| Formula | Symmetry | System | Functional | Remark | Result | observed |
|---|---|---|---|---|---|---|
| tetragonal BiLaCs | I4/mmm, No. 139 | - | PBE | - | density of states within about 0.2 eV of the Fermi level 0.635 states/eV per atom | - |
| Ni3Sn2Bi2 | Cm | -2% biaxial strain in the (010) plane | LDA | doubtful: the k-mesh, or the interpolation on it, may be too coarse | density of states within about 0.2 eV of the Fermi level 0.420 states/eV per atom | - |
| rhombohedral Pd2LaSi | R-3m, No. 166 | - | optB86b-vdW | - | density of states within about 0.2 eV of the Fermi level 0.519 states/eV per atom; mean Fermi velocity 5.712 10⁵ m/s | - |
| alpha-bismuth | - | under 4.5 GPa | r2SCAN+rVV10 | doubtful | density of states within about 0.2 eV of the Fermi level 0.046 states/eV per atom | - |
| rhombohedral TaZrCSi | R3m, No. 160 | under 9 GPa | PBEsol | - | density of states within about 0.2 eV of the Fermi level 0.607 states/eV per atom; mean Fermi velocity 4.271 10⁵ m/s | - |
| tetragonal NaAs | P4/mmm, No. 123 | - | PBE+D3 | - | density of states within about 0.2 eV of the Fermi level 0.293 states/eV per atom; mean Fermi velocity 11.11 10⁵ m/s | - |
| HfNbTi2Si4 | Pmm2 | - | TPSS | - | density of states within about 0.2 eV of the Fermi level 0.579 states/eV per atom | - |
| tetragonal Al5CuW2 | P4/mmm, No. 123 | [100] axis strained uniaxially by +1.6% | PBEsol | - | density of states within about 0.2 eV of the Fermi level 0.127 states/eV per atom; energy relative to the unstrained cell 1.846 meV/atom; uniaxial stress, positive in tension 2.764 GPa | - |
| tetragonal GaPtCu6 | P4/mmm, No. 123 | -3% (110) biaxial strain | PBEsol | - | density of states within about 0.2 eV of the Fermi level 0.360 states/eV per atom | - |
| tetragonal RhTi | P4/mmm, No. 123 | - | rSCAN | - | density of states within about 0.2 eV of the Fermi level 1.114 states/eV per atom; mean Fermi velocity 3.765 10⁵ m/s | - |
| rhombohedral CuNi2Co2 | R3m, No. 160 | - | r2SCAN | - | density of states within about 0.2 eV of the Fermi level 0.906 states/eV per atom; spin polarisation near the Fermi level -70.47 %; largest spin moment on one atom 1.871 μB | - |
| Fe7Mo | P-6m2 | at 4 GPa | r2SCAN | - | density of states within about 0.2 eV of the Fermi level 1.088 states/eV per atom | - |
| tungsten | - | - | PBE | - | density of states within about 0.2 eV of the Fermi level 0.457 states/eV per atom; mean Fermi velocity 8.031 10⁵ m/s | - |
| tetragonal Nb2ZrCN2 | I4/mmm, No. 139 | - | PBE | - | density of states within about 0.2 eV of the Fermi level 0.402 states/eV per atom | - |
| CaAl2CGe | P3m1 | - | PBE | - | density of states within about 0.2 eV of the Fermi level 0.204 states/eV per atom | - |
| AlTiGeN | P-6m2 | -3% biaxial strain in the (0001) plane | LDA | doubtful: the k-mesh, or the interpolation on it, may be too coarse | density of states within about 0.2 eV of the Fermi level 0.329 states/eV per atom | - |
| SnTaSe4 | - | sheet | LDA | - | density of states within about 0.2 eV of the Fermi level 0.430 states/eV per atom | - |
| trigonal Ni2CoSi6 | P-3m1, No. 164 | under +6.75% shear between [1-100] and [0001] | r2SCAN | - | density of states within about 0.2 eV of the Fermi level 0.190 states/eV per atom | - |
| trigonal Cu2LiH6 | P321, No. 150 | - | RPBE+D3 | - | density of states within about 0.2 eV of the Fermi level 0.117 states/eV per atom | - |
| hexagonal CrLaGe3 | P63/mmc, No. 194 | (0001) plane strained biaxially by -3%, remaining dimensions unchanged | r2SCAN+rVV10 | - | density of states within about 0.2 eV of the Fermi level 0.368 states/eV per atom; spin polarisation near the Fermi level 27.25 %; largest spin moment on one atom 2.262 μB | unstrained CrLaGe3 (hexagonal BaNiO3-type, P63/mmc): ordered moment = 1.25 μB (for Cr) |
| trigonal AlInNAs | P3m1, No. 156 | at the lattice parameters of InGaNAs | r2SCAN | - | density of states within about 0.2 eV of the Fermi level 0.091 states/eV per atom | - |
| HfZrTi2N4 | Cm | -1.5% uniaxial strain along [010] | PBEsol | - | density of states within about 0.2 eV of the Fermi level 0.386 states/eV per atom; energy relative to the unstrained cell 3.142 meV/atom; uniaxial stress, positive in tension -6.247 GPa | - |
| orthorhombic RuTiPb2O6 | Pmm2, No. 25 | (001) plane strained biaxially by +1.6%, remaining dimensions unchanged | PBE | doubtful: the k-mesh, or the interpolation on it, may be too coarse | density of states within about 0.2 eV of the Fermi level 0.359 states/eV per atom; spin polarisation near the Fermi level 20.91 % | - |
| Hf2Ti3N5 | R-3m | - | LDA | - | density of states within about 0.2 eV of the Fermi level 0.405 states/eV per atom | - |